DFT results

Ca$_4$Sn$_3$GeN$_8$ [R-3m], In atom occupying a Sn lattice site, substituted fraction x = 1/6 | r2SCAN0 | calculated max. energy gap near E$_F$: 1.876 eV | calculated energy gap between occupied and unoccupied states: 0.179 eV | net spin magnetic moment per cell: 1 μB | maximum spin magnetic moment on a single atom: 0.221 μB
InGa$_4$AlP$_6$ [Pmm2], neutral Al-on-Ga antisite defect (site 4 of 4), periodic cell with 24 atoms | r2SCAN meta-GGA | calculated max. energy gap near E$_F$: 1.758 eV | calculated energy gap between occupied and unoccupied states: 1.758 eV
Ba$_2$TbSbO$_6$ [Fm-3m], In atom occupying a Tb lattice site, substituted fraction x = 1/4 | HSE06 hybrid DFT (remark: doubtful) | calculated max. energy gap near E$_F$: 3.199 eV
ordered Cs$_{0.2}$Rb$_{0.8}$F [C2/m], neutral F vacancy defect (next to 1 Cs and 5 Rb), periodic cell with 30 atoms | HSE06 hybrid DFT | calculated max. energy gap near E$_F$: 5.876 eV | calculated energy gap between occupied and unoccupied states: 0.691 eV | net spin magnetic moment per cell: 1 μB | maximum spin magnetic moment on a single atom: 0.024 μB
tin disulfide [I4$_1$/amd], Pd atom occupying a Sn lattice site, substituted fraction x = 1/8 | AM05 | calculated max. energy gap near E$_F$: 0.987 eV | calculated energy gap between occupied and unoccupied states: 0.987 eV [measured: undoped SnS2 (berndtite, P-3m1): band gap = 2.1 eV]
FrIBrCl [R3m], Te atom occupying an I lattice site, substituted fraction x = 1/8 | DFT (PBEsol) | calculated max. energy gap near E$_F$: 1.122 eV | calculated energy gap between occupied and unoccupied states: 0.000 eV
barium aluminum niobate [Fm-3m], Bi atom occupying a Nb lattice site, substituted fraction x = 1/4 | r2SCAN meta-GGA | calculated max. energy gap near E$_F$: 2.201 eV | calculated energy gap between occupied and unoccupied states: 2.201 eV
Cd$_3$Zn$_5$Se$_4$Te$_4$ [Cm], Li atom occupying a Cd lattice site (site 1 of 3), substituted fraction x = 1/9 | HSE12 (remark: doubtful: the run may have ended in a false, metastable or unconverged electronic or spin state) | calculated max. energy gap near E$_F$: 0.933 eV | calculated energy gap between occupied and unoccupied states: 0.000 eV | net spin magnetic moment per cell: 0.000 μB | maximum spin magnetic moment on a single atom: 0.061 μB
TaNbO5 [P21/m], N substituting for O (next to 3 Nb), 10% N | HSE06 hybrid DFT | calculated max. energy gap near E$_F$: 0.456 eV | calculated energy gap between occupied and unoccupied states: 0.456 eV | net spin magnetic moment per cell: 1 μB | maximum spin magnetic moment on a single atom: 0.574 μB
copper aluminum ditelluride [I-42d] | DD-RSH-CAM | calculated max. energy gap near E$_F$: 2.356 eV | calculated energy gap between occupied and unoccupied states: 2.356 eV [measured: band gap = 2.06 eV (chalcopyrite, 300 K)]
ordered Mg$_{0.125}$Zn$_{0.875}$O [C2] | DFT-LDA | calculated max. energy gap near E$_F$: 0.936 eV | calculated energy gap between occupied and unoccupied states: 0.936 eV
HCuTlSeO$_5$ [P2$_1$/m] | LDA+U (remark: not the ground state) | calculated max. energy gap near E$_F$: 1.473 eV | calculated energy gap between occupied and unoccupied states: 0.000 eV
Ga$_2$AlN$_3$ [Pm], Mg atom occupying an Al lattice site (site 2 of 2), substituted fraction x = 1/8 | r2SCAN meta-GGA | calculated max. energy gap near E$_F$: 2.799 eV | calculated energy gap between occupied and unoccupied states: 0.000 eV [measured: Ga2AlN3 (alloy, P63mc): band gap = 4.09 eV (film, photoluminescence peak)]
ScBiSb$_2$Te$_6$ [Cm], neutral Sb vacancy defect (site 1 of 2), periodic cell with 30 atoms | PBEsol0 | calculated max. energy gap near E$_F$: 1.029 eV | calculated energy gap between occupied and unoccupied states: 0.000 eV
CsCu$_3$S$_2$ [P-3m1] | r2SCAN meta-GGA | calculated max. energy gap near E$_F$: 1.770 eV | calculated energy gap between occupied and unoccupied states: 1.770 eV
GaAlB2P4 [Cm] | r2SCAN0 | calculated max. energy gap near E$_F$: 2.156 eV | calculated energy gap between occupied and unoccupied states: 2.156 eV
In3Al2P3Sb2 [Cm], Si substituting for P (site 3 of 3), 1 in 9 | HSE06 hybrid DFT | calculated max. energy gap near E$_F$: 1.023 eV | calculated energy gap between occupied and unoccupied states: 0.000 eV
RbHg$_2$InTe$_4$ [I222], neutral Te-on-Hg antisite defect, periodic cell with 32 atoms | HSE06 hybrid DFT (remark: doubtful) | calculated max. energy gap near E$_F$: 0.485 eV
MgTe [R-3m], neutral He interstitial, 28-atom cell | DSH | calculated max. energy gap near E$_F$: 3.416 eV | calculated energy gap between occupied and unoccupied states: 3.416 eV [measured: undoped MgTe (phase not stated): band gap = 3.49 eV]
In4Ga4SSe7 [P1], neutral Ga vacancy (site 4 of 4), 32-atom cell | r2SCAN+D3(BJ) | calculated max. energy gap near E$_F$: 0.610 eV | calculated energy gap between occupied and unoccupied states: 0.000 eV
calcium stannate [P2$_1$/c], neutral Sn self-interstitial, periodic cell with 40 atoms | HSE06 hybrid DFT (remark: doubtful) | calculated max. energy gap near E$_F$: 1.692 eV [measured: undoped CaSnO3 (Pnma): optical gap = 4.44 eV (at an unstated temperature)]
Ge5Si [R32], neutral Si interstitial, 48-atom cell | HSE06 hybrid DFT | calculated max. energy gap near E$_F$: 0.336 eV | calculated energy gap between occupied and unoccupied states: 0.000 eV
antiperovskite K$_3$OI | HSE06 hybrid DFT | calculated max. energy gap near E$_F$: 2.388 eV | calculated energy gap between occupied and unoccupied states: 2.388 eV
cadmium germanium phosphide chalcopyrite | DD-RSH-CAM | calculated max. energy gap near E$_F$: 1.637 eV | calculated energy gap between occupied and unoccupied states: 1.637 eV [measured: band gap = 1.72 eV (chalcopyrite, 300 K, direct, undoped)]
Pb$_3$Cd$_2$S$_5$ [C2/m], neutral Cd-on-Pb antisite defect (site 2 of 2), periodic cell with 30 atoms | TPSSh | calculated max. energy gap near E$_F$: 1.848 eV | calculated energy gap between occupied and unoccupied states: 1.848 eV
KPbP [P6$_3$mc] | DFT-LDA | calculated max. energy gap near E$_F$: 0.482 eV | calculated energy gap between occupied and unoccupied states: 0.482 eV
CdHgZnS$_3$ [Pmm2], neutral Cd-on-Zn antisite defect (site 1 of 2), periodic cell with 24 atoms | HISS | calculated max. energy gap near E$_F$: 2.102 eV | calculated energy gap between occupied and unoccupied states: 2.102 eV
Sr$_7$TaO$_8$ [I4/mmm], far configuration | HSE06 hybrid DFT | calculated max. energy gap near E$_F$: 3.039 eV | calculated energy gap between occupied and unoccupied states: 0.000 eV
Ba2GeAs2 [P21/c], In substituting for Ge, 1 in 8 | DD-PBE0 (remark: doubtful) | calculated max. energy gap near E$_F$: 0.388 eV
Ga$_4$Al$_2$AsSb$_5$ [P1], neutral Ga-on-Al antisite defect (next to 4 Sb), periodic cell with 36 atoms | HSE06 hybrid DFT | calculated max. energy gap near E$_F$: 0.571 eV | calculated energy gap between occupied and unoccupied states: 0.571 eV
Ca2CoSi2O7 [P-421m], Y substituting for Ca, 1 in 8 | DFT (PBEsol) | calculated max. energy gap near E$_F$: 0.565 eV | calculated energy gap between occupied and unoccupied states: 0.000 eV
Pt$_3$NiO$_8$, neutral Ni-on-Pt antisite defect in a sheet, periodic cell with 36 atoms | HISS | calculated max. energy gap near E$_F$: 2.664 eV | calculated energy gap between occupied and unoccupied states: 2.664 eV